We ran DFT (LDA) on triclinic C12H16Cl2CuN4O8 (P-1, No. 2) (remark: doubtful) and found that its mean atomic volume is 8.7 Å^3/atom. In the lab, C12H16Cl2CuN4O8 (P-1) shows a volume of 9.97 Å³/atom (293 K, diffraction).